ordered SrMg0.25Zn0.75 (space group #139)
functional: HSE06 hybrid DFT
density of states within about 0.4 eV of the Fermi level: 0.629 states/eV per atom

Ta4Cr3C7 (space group R3), spins parallel
functional: r2SCAN meta-GGA
remark: doubtful
volume: 10.5 Å³/atom

MoPt2 (space group Immm), at 12 GPa
functional: rev-vdW-DF2
volume: 14.7 Å³/atom
experiment: MoPt2 (Immm) at ambient pressure: volume = 15.06 Å³/atom (diffraction)

TaNb2WC4 (space group R-3m), R-3m order with 20% unlike pairs
functional: DFT (PBEsol)
formation energy: -0.45 eV/atom

Ag2CdBr2I2 (space group P1)
functional: GFN1-xTB (tight binding)
remark: without LO-TO splitting
highest zone-center phonon frequency: 168 cm-1

monoclinic perovskite BiMnO3 (space group #15), FM state
functional: TASK
calculated band gap: 0.00 eV
experiment: BiMnO3 (monoclinic distorted perovskite, C2/c): band gap = 0.9 eV (powder, soft X-ray emission and absorption)

ordered Ga0.5Al0.5Bi (space group #25), biaxially strained by -1.5% in the (001) plane
functional: r2SCAN meta-GGA
volume: 31.7 Å³/atom

Pu3Al (space group P4mm)
functional: r2SCAN meta-GGA
net magnetic moment: 0.00 μB/atom

O12Sn3SrTi4 (space group #38), -0.5% uniaxial deformation along [010]
functional: SG4
remark: doubtful
hole mass (harmonic mean over directions): 0.834 m_e

C4H8N2O3 (space group #4), at a pressure of 3 GPa
functional: HSE06+D3
calculated smallest direct gap: 6.186 eV

IrTi (space group #123), -0.8% uniaxial deformation along [001]
functional: HSE12s+SOC
remark: doubtful
energy relative to the unstrained cell: 1.024 meV/atom

W3Al (space group P4/mmm)
functional: HSE06 hybrid DFT
remark: doubtful
mean Fermi velocity: 5.529 10⁵ m/s

BrClH2O2PbSr (space group #156), +0.8% uniaxial deformation along [11-20]
functional: r2SCAN meta-GGA
hole mass (harmonic mean over directions): 1.848 m_e
energy relative to the unstrained cell: 0.135 meV/atom
uniaxial stress, positive in tension: 0.341 GPa

ordered PbSe0.5Te0.5 (space group #74)
functional: HSE06 hybrid DFT
calculated band gap: 0.57 eV
experiment: PbSe0.5Te0.5 (alloy, Fm-3m): band gap = 0.3 eV (300 K, optical gap)

Cd7S5SeTe (space group #160), at a pressure of 6 GPa
functional: DFT (PBEsol)
density of states within about 0.4 eV of the Fermi level: 0.130 states/eV per atom

BiNb2O6 (space group #12)
functional: OFR2
density of states within about 0.2 eV of the Fermi level: 0.434 states/eV per atom